DFT results

SnZnSeTe (space group R3m) by LDA => DOS within ~0.2 eV of E_F 0.220 states/eV per atom, average v_F 6.370 10⁵ m/s
BaB₂ZrO₆ (space group R3̄), +1% biaxial strain parallel to (0001) by PBEsol => length of lattice vector a 5.221 Å, lattice constant c 16.57 Å, crystallographic density D_x 4.408 g cm⁻³, mean NN distance 1.592 Å, smallest first-neighbour distance of oxygen 1.379 Å, longest O–X distance (X = first-shell neighbor) 1.379 Å
wurtzite zinc sulfide (space group P6₃mc) by PBEsol => theoretical E_gap 2.16 eV; vs measured: band gap 3.91 eV (2H, 2 K, gap at Gamma)
theta-Ni2Si (space group P63/mmc) by r²SCAN => volume per atom 10.7 Å³ per atom; vs measured: volume 10.22 Å³/atom (diffraction)
MoRuSi (space group P6̄2m) by revPBE (remark: doubtful: the average over energy may be far from the value at the Fermi level itself, and can even change the other way) => DOS within ~0.2 eV of E_F 1.024 states/eV per atom
zinc-blende AlAs (space group F-43m) by PBEsol => length of lattice vector a 5.685 Å, crystallographic density D_x 3.684 g cm⁻³, mean NN distance 2.462 Å, shortest Al nearest-neighbor distance 2.462 Å; vs measured: a = 5.62 Å (zincblende, 298 K), density 3.76 g/cm³ (cubic, 300 K)
BaPbSr₂Hf₄O₁₂ (space group I4/mmm), +0.5% biaxial strain parallel to (001) by PET-OMat-S (machine-learned potential) => volume per atom 14.5 Å³ per atom
wurtzite ZnO (space group P63mc), +2% uniaxial strain along [1-100] by PBE+U => average electron effective mass 0.21 mₑ; vs measured: unstrained ZnO (P63mc): electron mass 0.24 m_e (298 K)
Mg3ZnO4 (space group P4/mmm), at 10 GPa by PBEsol => static dielectric constant 10.6
ZrTaNb₂N₄ (space group R3̄m) by PET-OMAD-S (machine-learned potential) => volume per atom 10.8 Å³ per atom
MgZnIn₄O₈ (space group F4̄3m) by SevenNet-l3i5 (machine-learned potential) => polycrystalline longitudinal elastic wave velocity v_l 5.915 km s⁻¹, speed of sound (shear waves, polycrystal) 3.041 km s⁻¹, Debye temperature from elastic wave velocities 428.1 K
TaCoRe (space group P3m1) by MACE-MPA-0 (machine-learned potential) => volume per atom 14.9 Å³ per atom